Computed values

Within PBEsol, Cd$_{4}$SnGeSi$_{2}$N$_{8}$ in P1, No. 1 is found to have a crystal density of 6.461 g/cm^3, an avg. NN distance r$_{NN}$ of 1.911 Å, a lattice parameter a of 5.424 Å, a length of lattice vector b of 5.588 Å, a cell parameter along the c axis of 6.862 Å and an average distance from the Cd site to its 4 nearest neighbors of 2.265 Å.
Within PBE, MoTaSi2 in R-3m is found to have a crystal density of 8.445 g/cm^3, an avg. NN distance r$_{NN}$ of 2.523 Å, a lattice parameter a of 3.616 Å, a cell parameter along the c axis of 17.35 Å and an average distance from the Mo site to its 6 nearest neighbors of 2.506 Å.
Within PBEsol, Cs2Pt3S2Se2 in Fmm2 (remark: without LO-TO splitting) is found to have a highest optical phonon frequency at Γ of 348 1/cm.
CsCl-type SiRu was studied in PBE, where its G$_{H}$ equals 107.3 GPa, its polycrystalline Young's modulus (Hill) equals 282.3 GPa, its c$_{11}$ equals 502.3 GPa, its c$_{12}$ equals 130.8 GPa and its c$_{44}$ equals 73.08 GPa.
spinel Y$_{2}$CdS$_{4}$ ((001) biaxial strain, ε = +1%) was studied in r2SCAN+D3(BJ), where its hole conductivity effective mass (directional harmonic mean) equals 0.623 m₀.
HfSiS in P4/nmm, No. 129 (pressure: 6 GPa) was studied in LDA, where its volume per atom equals 15 Å³/atom. When HfSiS (P4/nmm) at ambient pressure is measured, the volume is 16.52 Å³/atom (diffraction).
Co2PdNi in R-3m (-3% biaxial strain in the (0001) plane) was studied in EAM (force field), where its volume per atom equals 12 Å³/atom.
Within PBE, naquite (iron monosilicide) is found to have a lattice parameter a of 4.444 Å, a crystal density of 6.351 g/cm^3, an avg. NN distance r$_{NN}$ of 2.272 Å, a minimum first-shell distance around Si of 2.272 Å and a maximum first-shell Si–neighbour separation r$_{max}$ of 2.755 Å. When it is measured, a = 4.486 Å (B20 cubic chiral, single crystal, 300 K, single-crystal X-ray diffraction) and the density is 6.21 g/cm³ (cubic).
Within HSEsol, Pt$_{3}$S$_{4}$Se$_{2}$ in P$\bar{3}$m1, No. 164 ((0001) biaxial strain, ε = -1.5%) is found to have a calculated electronic band gap of 0.6 eV.
Within PET-OMat-S (machine-learned potential), Ag$_{5}$Pb$_{2}$O$_{6}$ in P$\bar{3}$1m, No. 162 ((11$\bar{2}$0) biaxial strain, ε = -0.5%) is found to have a volume per atom of 16 Å³/atom. When unstrained Ag5Pb2O6 (P-31m) is measured, the volume is 15.13 Å³/atom (diffraction).
Within PBEsol, WReO$_{6}$ in P4/mmm, No. 123 (pressure: 3 GPa) is found to have a lattice parameter a of 5.325 Å, a cell parameter along the c axis of 3.764 Å, a crystal density of 7.252 g/cm^3, an avg. NN distance r$_{NN}$ of 1.869 Å, a minimum first-shell distance around O of 1.861 Å and a maximum first-shell O–neighbour separation r$_{max}$ of 1.904 Å.
Within GFN1-xTB (tight binding), W$_{3}$MoSe$_{8}$ in Imm2, No. 44 ((010) biaxial strain, ε = -4.5%) (remark: doubtful) is found to have a conduction-band effective mass of 0.47 m₀.
Within LDA, GeTe (germanium telluride) in F$\bar{4}$3m, No. 216 is found to have a D(E) averaged from about 0.2 eV below to about 0.2 eV above E$_{F}$ of 0.202 states/eV per atom and a Fermi-surface average of v$_{F}$ of 3.448 10⁵ m/s.
Within HSE06, CsRbPb$_{2}$I$_{6}$ in P4/mmm, No. 123 (pressure: 6 GPa) is found to have a calculated electronic band gap of 1.1 eV.
GaBi in P63/mmc was studied in PBE (remark: doubtful), where its energy per atom referenced to the CsCl-type structure equals 8.27 meV/atom.
Ba$_{2}$Hf$_{2}$SiCl$_{5}$ in Immm, No. 71 was studied in PET-OMAD-S (machine-learned potential), where its volume per atom equals 25 Å³/atom.
Within PBEsol, cubic potassium fluorosilicate in Fm$\bar{3}$m, No. 225 (+3% axial strain along [111] at fixed cross-section) (remark: without LO-TO splitting) is found to have a highest optical phonon frequency at Γ of 716 1/cm. Measurements on unstrained K2SiF6 (Fm-3m) find a highest zone-centre phonon of 740 cm⁻¹ (powder, infrared absorption in Nujol mull).
KLiBr$_{3}$ in R$\bar{3}$c, No. 167 was studied in LAK, where its D(E) averaged from about 0.2 eV below to about 0.2 eV above E$_{F}$ equals 1.095 states/eV per atom.
Within PET-OMat-S (machine-learned potential), Sb$_{6}$Al$_{2}$N$_{7}$P in Cm, No. 8 is found to have a G$_{H}$ of 29.18 GPa and a polycrystalline Young's modulus (Hill) of 76.08 GPa.
Within PBEsol, FeGa$_{2}$Te$_{4}$ in P$\bar{4}$2m, No. 111 ((001) biaxial strain, ε = +2%) (remark: not the ground state) is found to have a lattice parameter a of 5.968 Å, a cell parameter along the c axis of 5.829 Å, a crystal density of 5.645 g/cm^3, an avg. NN distance r$_{NN}$ of 2.589 Å, a minimum first-shell distance around Fe of 2.560 Å and a maximum first-shell Fe–neighbour separation r$_{max}$ of 2.560 Å.
In$_{5}$P$_{4}$As in Imm2, No. 44 was studied in PBE0@PBE, where its calculated smallest direct gap equals 1.401 eV.
Mo$_{2}$ZrSi$_{2}$ in I4/mmm, No. 139 was studied in SevenNet-l3i5 (machine-learned potential), where its c$_{44}$ equals 66.48 GPa and its Hill-averaged Poisson ratio equals 0.366.
Within r2SCAN, Sc$_{3}$AlN$_{4}$ in P$\bar{4}$3m, No. 215 (+1.5% uniaxial deformation along [110]) is found to have a softest optical mode frequency at q = 0 (negative if unstable) of 226.0 1/cm.
Within LDA, SnSiGe$_{2}$ in P$\bar{4}$m2, No. 115 (-1% uniaxial deformation along [100]) is found to have a cell parameter along the c axis of 5.813 Å, a crystal density of 5.066 g/cm^3, an avg. NN distance r$_{NN}$ of 2.456 Å, a minimum first-shell distance around Ge of 2.412 Å, a maximum first-shell Ge–neighbour separation r$_{max}$ of 2.582 Å and an average lateral strain of 0.228 %.